First-principles data

Crystal & System & Functional & Remark & Result & experiment \\
\hline
HCl* + * → Cl* + H* on Al/Ni-terminated NiAl(110), with * a surface site & - & r2SCAN+rVV10//rev-vdW-DF2 & not checked against measurements & energy of reaction with all species adsorbed separately -1.40 eV & - \\
clean α-Al2O3(0001) & surface O atom (bonded to 2 Al, and to B of the adsorbate; 0.4 Å above the adsorbate-free surface's top heavy atom) beside intact adsorbed BCl3, coverage 0.73 per nm² & r2SCAN ΔSCF on r2SCAN+rVV10 geometries & its lab check passed, but had no case like this; at best metastable, as a reacted form is lower; a bond of the surface opens & EB(O 1s) (adsorbate-free surface E_vac = 0, calibrated to one experimental line) 537.53 eV; XPS chemical shift of O 1s from the substrate component 2.19 eV; O 1s XPS shift due to initial-state effects, measured from the substrate's own peak 1.89 eV; final-state contribution to the O 1s core-level shift relative to the substrate peak 0.30 eV & - \\
amorphous InGaZnO4 of low density (4.75 g/cm³) & O atom (of those within 4 Å) whose 1s level changes most at interstitial H (charge -1) & LAK ΔSCF on r2SCAN geometries & not checked against measurements; a learned potential made the glass; some sites aren't minima in HSE06; some sites include a lasting rearrangement of the glass; most sites probably have a lower form & 1-sigma scatter of the oxygen 1s core-electron binding energy shift (ΔCEBE) across 32 sites 0.48 eV & - \\
an O vacancy in amorphous In2O3 & mean over samples & HSE06 (relaxed in HSE06) + transition-state theory with r2SCAN prefactors & a learned potential made the glass; not checked against measurements & Ea of defect diffusion in charge state +2, 100–400 °C 1.13 eV & - \\
the reaction cyclo[C(CH2CH3)(Si)CHCHCHCH]* → (EtCp)* + Si* on Ni/Si-terminated NiSi(111) & - & harmonic transition-state theory on RPBE//rev-vdW-DF2 & - & log10 k_fwd (s⁻¹) at 200 °C 12.6; log10 k_fwd (s⁻¹) at 300 °C 12.8; log10 k_fwd (s⁻¹) at 400 °C 13.0; log₁₀(k_−1/s⁻¹), reverse step, per site with θ = 1 for each reacting adsorbate, T = 300 °C 6.3 & - \\
the gas-phase reaction [GaMe2(OiPr)]2 → 2 GaMe2(OiPr) & - & CCSD(T)//PBE0-D3(BJ) & not checked against measurements & Δ_dissH(298 K) 199.0 kJ/mol & - \\
beta-gallium oxide & Fe atom occupying a Ga lattice site, charge 0, spin 5/2, on the Ga site with 6 O at a mean 2.00 Å, about Cs symmetry, nucleus: O with 2 Ga at 1.83 to 1.95 Å and 1 Fe at 1.96 Å, 1.96 Å from the atom with the most spin, mean of 2 alike & r2SCAN on HSE06 geometries & in a test radical the isotropic part was over 25% off the all-electron value & isotropic ¹⁷O hyperfine constant A_iso -15.6 MHz; uniaxial hyperfine constant b of the oxygen-17 nucleus (A∥ = a + 2b) -2.53 MHz & - \\
methylated amorphous SiO2 (a model of SiOCH), with 2.8 Si-CH3 and 1.4 OH per nm² & reaction O-[C3H9Si]* + RuCp2 → O-Ru(C5H5)* + [C3H9Si]C5H5 (RuCp2 = bis(cyclopentadienyl)ruthenium) at a full inhibitor layer of (dimethylamino)trimethylsilane (bound by SiMe3(NMe2) + H* → SiC3H9* + C2H7N; 0.7 per nm²), 1.45 nm² cell & HSE06-D3(BJ)//r2SCAN+rVV10 & not checked against measurements; a higher saddle may lie on the way; from a constrained structure, not a true saddle; one patch of a glass that a learned potential made; the slab may have a lower form & saddle-point energy relative to the isolated reactants 3.16 eV; activation barrier from the adsorbed state 3.87 eV & - \\
first-order saddle point along the gas-phase abstraction path from TiF4 + SiH3 to TiF3 + SiH3F & doublet path & ωB97X-D3(BJ) & - & magnitude of the imaginary wavenumber 211 cm^-1; length of the extra titanium-silicon bond connecting the two reaction partners 2.74 Å; Ti-Si Mayer bond order (extra bond between the reactants) 0.49; net charge of the first reactant fragment from Hirshfeld population analysis -0.20 e; fragment spin population of reactant 1 0.52 & - \\
HfF4 in amorphous form & reaction HfH2* + F* + SiH4(g) → HfH3* + SiH3F(g) at a top Hf atom (originally bonded to 6 F), 1.39 nm² cell & rev-vdW-DF2//r2SCAN+rVV10 & not checked against measurements; includes a rearrangement of the surface; one site of one small amorphous model & energy of reaction for ligand uptake 0.76 eV & - \\
wurtzite AlN with 8.33% La on the cation sublattice & (0001) film at +3% biaxial strain, one quasi-random Al44La4N48 cell & DFT-PBEsol & the same calculation in r2SCAN+rVV10 missed its lab check & thickness-extensional coupling factor squared, k_t² 16.4 % & - \\
slab model of the orthorhombic Pca21 Hf0.5Zr0.5O2 (100) surface (free-standing, 6 cation layers) & polar axis c, Hf and Zr in alternate planes, 1×2 cell, bare, doped with 2 N for O and 1 O vacancy per 51 Å² cell, dopants in the second cation layer at the face with the lower vacuum level before doping & r2SCAN on r2SCAN+rVV10 geometries & not checked against measurements & reaction energy for N doping by NH3 with H2O given off 3.095 eV per N; ΔE_vac(doped) − ΔE_vac(undoped), both taken as the originally higher-E_vac face minus the originally lower one -0.20 eV & - \\
B1 yttrium phosphide & - & RPBE & - & unit-cell edge length a 5.716 Å & a = 5.661 Å (X-ray diffraction) \\
Ti-substituted HfO2 (monoclinic, P21/c) with a Ti cation fraction of 18.8% & stress-free, one quasi-random Hf26Ti6O64 cell & r2SCAN+rVV10 & not checked against measurements & tr(ε∞)/3 4.95 & - \\
amorphous indium-zinc oxide (1:1 In:Zn) & In atom (neighbours O at 2.15, 2.19, 2.20, 2.21, 2.21 and 2.29 Å; nearest metal Zn at 2.98 Å; 5.6 Å from the defect) at an O vacancy (charge +1; the missing O was bonded to 2 In and 1 Zn; nearest metals In at 2.0 Å, Zn at 2.1 Å, In at 2.3 Å, In at 3.1 Å and Zn at 3.8 Å) & LAK on r2SCAN geometries & a learned potential made the glass; it may ionize in a larger cell; this form is never the stable one in HSE06 & atomic s spin population ρs in the PAW sphere 0.002 electrons; atomic p spin population (PAW sphere) 0.001 electrons; d-orbital spin population in the atom's PAW sphere 0.001 electrons & - \\
Rh atom inserted into amorphous W39Si23N38 & relaxed from the largest voids, mean over sites & RPBE on r2SCAN geometries & not checked against measurements; a learned potential made the glass; the glass settled further at some sites & solution energy with bulk rhodium as the reference state -0.06 eV & - \\